Computed values

We ran MACE-MPA-0 (machine-learned potential) on LaPd2Zn (P63/mmc) and found that its E_form is -0.77 eV per atom.
We ran r2SCAN+D3(BJ) on MgHgSi2S5O (P1) (remark: doubtful: it includes the strain energy of another functional's geometry) and found that its E_form is -0.93 eV per atom.
We ran DFT-PBEsol on PbSbS2Br (C2/m, monoclinic) and found that its E_form is -0.55 eV per atom.
We ran DFT-r2SCAN on In6Te3Se2S (Cm, monoclinic) (remark: doubtful: it includes the strain energy of another functional's geometry) and found that its E_form is -0.51 eV per atom.
When nickel palladium aluminum oxide (NiPdAl4O8) (F-43m, cubic) is calculated with DFT-PBEsol (remark: doubtful), the E_form is -2.17 eV per atom.
We ran PBE+D3(BJ) on aluminum antimonide (AlSb) (remark: doubtful: it includes the strain energy of another functional's geometry) and found that its E_form is -0.08 eV per atom. Measurements on AlSb (F-43m) find a formation enthalpy of -50.4 kJ/mol, or -0.261 eV per atom.
When potassium sulfide (K2S3) (Cmc21, orthorhombic) is calculated with PET-MAD-S 1.6 (machine-learned potential), the E_form is -1.00 eV per atom. Measurements on it find a formation enthalpy of -467.3 kJ/mol (powder, 298.15 K, National Bureau of Standards selected value from evaluated thermochemical measurements).
We ran DFT-PBE on ferroelectric LiTaO3 (R3c, rhombohedral) (remark: doubtful: it includes the strain energy of another functional's geometry) and found that its E_form is -2.80 eV per atom. Experimentally, it has a formation enthalpy of -1419.2 kJ/mol (hexagonal, 298 K).
When Si5C3Ge2 (R3m) is calculated with SevenNet-0 (machine-learned potential), the E_form is 0.15 eV per atom.
We ran DFT (LDA) on PdSe2 (Pa-3) (remark: doubtful: it includes the strain energy of another functional's geometry) and found that its E_form is -0.31 eV per atom.
When marcasite FeTe2 is calculated with DFT-PBEsol, the E_form is -0.27 eV per atom. Experiment gives it a formation enthalpy of -17.2 kcal/mol (298 K).
When iron cobalt boride (FeCoB2) (I-4m2, tetragonal) is calculated with DFT-PBEsol, the E_form is -0.45 eV per atom.
When HfSi2N4 (Pm, monoclinic) is calculated with DFT (LDA), the E_form is -1.43 eV per atom.
When Sn2SbBr (P-6m2, hexagonal) is calculated with DFT-r2SCAN, the E_form is -0.24 eV per atom.
When indium aluminum oxide (InAlO3) (Imma, orthorhombic) is calculated with DFT-PBE, the E_form is -2.18 eV per atom.
We ran DFT (LDA) on indium gallium antimonide (InGaSb2) (C222, orthorhombic) (remark: doubtful: it includes the strain energy of another functional's geometry) and found that its E_form is 0.01 eV per atom.